- tantalum (Im-3m): GGA-PBEsol V/N 18 Å³ per atom; vs observed: volume 18.06 Å³/atom (diffraction)
- TiVCN (R3m): PET-OMat-S (machine-learned potential) V/N 9 Å³ per atom
- NaSbTe2 (R-3m): HSE06@PBE calculated lowest direct bandgap 1.492 eV; vs observed: NaSbTe2 (alloy, Fm-3m): band gap 0.47 eV
- YIn2AlN4 (I-4m2): GGA-PBEsol V/N 12 Å³ per atom
- rutile-type calcium chloride, at 6 GPa: GGA-PBEsol calculated bandgap energy 5.2 eV; vs observed: CaCl2 (Pnnm) at ambient pressure: band gap 10.5 eV (single crystal, XPS and quantum yield)
- CaF2 (Pnma), -3% uniaxial strain along [010]: r²SCAN V/N 12 Å³ per atom; vs observed: unstrained CaF2 (Fm-3m): volume 13.59 Å³/atom (diffraction)
- IrAgCuIn (Pmmm), -1.5% biaxial strain in the (001) plane: WC calculated bandgap energy 0.0 eV
- CsAuSe (Cmcm), +1.5% biaxial strain in the (001) plane: r²SCAN CBM effective mass 0.38 mₑ
- hexagonal diamond Si (P63/mmc), -1.5% biaxial strain in the (0001) plane: revPBE calculated bandgap energy 0.5 eV; vs observed: unstrained Si (4-layer polytype, P63/mmc): band gap 1.2 eV (optical transmission)
- CrGaS2Cl2 (Pmm2): rev-vdW-DF2 highest spin moment of any atom 2.838 Bohr magnetons
- MnBN2 (P-6m2): rVV10 V/N 13 Å³ per atom
- NaZrS2 (R3m): PET-OMat-S (machine-learned potential) (remark: without LO-TO splitting) ω_max(Γ) 328 cm^-1
- BaPbSn2O6 (P4/mmm): MACE-MPA-0 (machine-learned potential) Voigt–Reuss–Hill shear modulus 79.00 GPa, VRH Young's modulus 198.8 GPa, elastic stiffness c11 241.8 GPa, elastic stiffness c12 85.83 GPa, elastic stiffness c13 82.46 GPa, elastic stiffness c33 248.3 GPa
- NiO (R-3m): PET-OMat-S (machine-learned potential) V/N 9 Å³ per atom; vs observed: NiO (Fm-3m): volume 9.11 Å³/atom (diffraction)
- LiSi2 (I4/mcm): r²SCAN V/N 14 Å³ per atom
- hcp ruthenium (P6_3/mmc): r²SCAN Fermi velocity averaged over the Fermi surface 7.074 10⁵ m/s